With optB86b-vdW, we obtain for WFe2 (No. 227) a mean atomic volume of 12 A^3/atom.

With HSE06, we obtain for VPd7 (No. 139) a mean atomic volume of 15 A^3/atom.

Calculations on CaInSeS (No. 160) with HSE12s yield a mean atomic volume of 25 A^3/atom.

Calculations on GeS2 (No. 58) with PET-OMat-S (machine-learned potential) yield a mean atomic volume of 23 A^3/atom. Experiment gives GeS2 (I-42d) a volume of 22.88 Å³/atom (diffraction).

Calculations on Ta3Rh5 (No. 65) with TM yield a mean atomic volume of 15 A^3/atom.

With r2SCAN, we obtain for GeSi3 (Cc) a mean atomic volume of 19 A^3/atom.

Calculations on BaBiAs (No. 11) with LDA yield a mean atomic volume of 32 A^3/atom.

With MS-PBEl, we obtain for Mg3Ir2RhIn3 (P-62m) a mean atomic volume of 17 A^3/atom.

Calculations on La3Ga2 (No. 139) (-3% (001) biaxial strain) with HSEsol (remark: doubtful: it relaxed to a cell whose proportions differ from the given one's by over 8%) yield a mean atomic volume of 29 A^3/atom.

Calculations on tetragonal GeO2 with PET-OMat-S (machine-learned potential) yield a mean atomic volume of 10 A^3/atom. As measured, it has a volume of 9.21 Å³/atom (diffraction).

Calculations on Ta2O5 (No. 12) (at a pressure of 6 GPa) with MS2 yield a mean atomic volume of 13 A^3/atom. In the lab, Ta2O5 (Pmmm) at ambient pressure shows a volume of 12.73 Å³/atom (diffraction).

With r2SCAN+rVV10, we obtain for Sr4SeS3 (Cmmm) a mean atomic volume of 28 A^3/atom.

Calculations on Ni9Ga2Ge (No. 164) with HSE06 (remark: doubtful) yield a mean atomic volume of 11 A^3/atom.

With HISS, we obtain for MgScSi2 (No. 123) a mean atomic volume of 17 A^3/atom.

Calculations on MgHg2Be3S6 (No. 8) with PBEsol yield a mean atomic volume of 19 A^3/atom.

With SOGGA, we obtain for GaP (I4/m) (at 1 GPa) a mean atomic volume of 17 A^3/atom. In experiments on GaP (F-43m) at ambient pressure, the volume is 20.24 Å³/atom (diffraction).

Calculations on Ta2Nb7 (No. 12) (-2% (100) biaxial strain) with PBEsol yield a mean atomic volume of 17 A^3/atom.

Calculations on NaLiMgS2 (P3m1) with r2SCAN yield a mean atomic volume of 19 A^3/atom.

Calculations on CaS2 (No. 71) with WC yield a mean atomic volume of 23 A^3/atom.

With HSE06, we obtain for MnFePt2Ni4 (No. 21) a mean atomic volume of 13 A^3/atom.

Calculations on SnPbSi4C2Ge4 (No. 8) with LDA yield a mean atomic volume of 19 A^3/atom.

Calculations on Ta2Os (No. 164) with HSE06 yield a mean atomic volume of 16 A^3/atom.

With PBEsol, we obtain for CuPtAgAl (No. 216) a mean atomic volume of 14 A^3/atom.

With PBEsol, we obtain for PdPtTe10 (No. 2) a mean atomic volume of 28 A^3/atom.

Calculations on HfTe (No. 109) with LAK yield a mean atomic volume of 24 A^3/atom.

Calculations on ordered Cd0.6Hg0.4Se0.2Te0.8 (No. 119) with PBEsol yield a mean atomic volume of 33 A^3/atom.

With PET-OMat-S (machine-learned potential), we obtain for SnZn4Se5 (No. 44) (+0.5% (001) biaxial strain) a mean atomic volume of 26 A^3/atom.

With PBEsol, we obtain for ordered CuIn0.5Ga0.5S2 (No. 82) a mean atomic volume of 20 A^3/atom.

Calculations on ordered Sn0.25Ge0.75S0.5Se0.5 (No. 160) (at a pressure of 6 GPa) with HSE06 yield a mean atomic volume of 21 A^3/atom.

With LDA, we obtain for MgCdSSe (P3m1) (at 2 GPa) a mean atomic volume of 24 A^3/atom.

With r2SCAN, we obtain for Ba2AuAs (No. 225) a mean atomic volume of 32 A^3/atom.

With mBEEF, we obtain for VMo (No. 65) a mean atomic volume of 14 A^3/atom.